Co1 Ni2 Ti1 in #123 was studied in PBEsol, where its second-order elastic constant C12 equals 178.8 GPa, its second-order elastic constant C13 equals 162.9 GPa, its second-order elastic constant C33 equals 324.4 GPa, its second-order elastic constant C44 equals 149.7 GPa, its maximum spin magnetic moment on a single atom equals 0.514 μ_B and its Poisson's ratio (Voigt–Reuss–Hill average) equals 0.278.

C14H16Cl2N2O6 in P-1 (at 1 GPa) was studied in r2SCAN+rVV10, where its V/N equals 9 Å³ per atom. Experimentally, C14H16Cl2N2O6 (P-1) at ambient pressure has a volume of 9.91 Å³/atom (180 K, diffraction).